Simulation summary

With GGA-PBEsol, we obtain for trigonal HfZr2O6 (space group P-3m1, No. 164) an average volume per atom of 10.7 Å3/atom. With GGA-PBEsol, we obtain for orthorhombic Ba2ScTaO6 (space group Pmm2, No. 25) (+3% [100] uniaxial strain) (remark: doubtful) an average volume per atom of 14.0 Å3/atom. With GGA-PBEsol, we obtain for Zr3Mo4CrN8 (space group P3m1) (+0.8% uniaxial strain along [0001]) (remark: doubtful) an average volume per atom of 10.4 Å3/atom. With GGA-PBE, we obtain for cubic Bi3ZnN (space group Pm-3m, No. 221) an average volume per atom of 24.4 Å3/atom. With PET-OMAD-S (machine-learned potential), we obtain for rock-salt AlAs an average volume per atom of 18.0 Å3/atom. As measured, AlAs (F-43m) has a volume of 22.67 Å³/atom (diffraction). With PET-OMat-S (machine-learned potential), we obtain for tetragonal PbZnTe2 (space group P-4m2, No. 115) an average volume per atom of 38.2 Å3/atom. Calculations on rhombohedral Ga4NPAs2 (space group R3m, No. 160) with MACE-MPA-0 (machine-learned potential) yield an average volume per atom of 20.0 Å3/atom. Calculations on monoclinic AuCr2GaO4 (space group C2/m, No. 12) (biaxially strained by +2% in the (001) plane) with GGA-PBEsol (remark: not the ground state) yield an average volume per atom of 11.7 Å3/atom. Calculations on Ni3Zn2Ga (space group P4/mmm) with GGA-PBE yield an average volume per atom of 12.2 Å3/atom. With PW91, we obtain for R-Nb2O5 (+1% [100] uniaxial strain) an average volume per atom of 14.7 Å3/atom. As measured, unstrained Nb2O5 (C2/m) has a volume of 14.64 Å³/atom (diffraction). Calculations on zinc-blende Si0.5Ge0.5 with rev-vdW-DF2 yield an average volume per atom of 22.0 Å3/atom. With r²SCAN, we obtain for Ni (space group Im-3m) an average volume per atom of 10.6 Å3/atom. As measured, Ni (Fm-3m) has a volume of 10.94 Å³/atom (diffraction). Calculations on hexagonal GdCu3P3 (space group P6_3/mmc, No. 194) with PBE+U yield an average volume per atom of 17.5 Å3/atom. With r²SCAN, we obtain for A7 Sb an average volume per atom of 31.5 Å3/atom. In experiments on Sb (R-3m), the volume is 29.99 Å³/atom (78 K, diffraction). Calculations on D8m W5Si3 (-1% [001] uniaxial strain) with GGA-PBEsol yield an average volume per atom of 14.1 Å3/atom. Calculations on rock-salt ZrN (space group Fm-3m, No. 225) with GGA-PBE yield an average volume per atom of 12.2 Å3/atom. As measured, it has a volume of 11.99 Å³/atom (diffraction). With GGA-PBEsol, we obtain for rhombohedral HfZr2Ti2N5 (space group R-3m, No. 166) (biaxially strained by -1.6% in the (0001) plane) an average volume per atom of 10.5 Å3/atom. With LDA, we obtain for orthorhombic Cu5NiSn2 (space group Pmm2, No. 25) (-1.2% [001] uniaxial strain) an average volume per atom of 13.2 Å3/atom. With GGA-PBEsol, we obtain for hexagonal ordered Mg0.5Zn0.5Se (space group P6_3mc, No. 186) an average volume per atom of 25.0 Å3/atom. Calculations on orthorhombic ordered Nb0.75Ta0.25O2 (space group C222, No. 21) with GGA-PBEsol yield an average volume per atom of 11.7 Å3/atom. Calculations on hexagonal close-packed Cd (biaxially strained by +2% in the (0001) plane) with r²SCAN yield an average volume per atom of 22.2 Å3/atom. Measurements on unstrained Cd (P63/mmc) find a volume of 21.59 Å³/atom (diffraction). With GGA-PBE, we obtain for tetragonal ordered Ga0.5Al0.5P (space group P-4m2, No. 115) (biaxially strained by +0.5% in the (001) plane) an average volume per atom of 21.0 Å3/atom. With r²SCAN, we obtain for rhombohedral Pb2Si3C3Sn2 (space group R3m, No. 160) an average volume per atom of 18.6 Å3/atom. With optB88-vdW, we obtain for rhombohedral ordered Sc0.5Al0.5N (space group R-3m, No. 166) (+1% [11-20] uniaxial strain) an average volume per atom of 10.0 Å3/atom.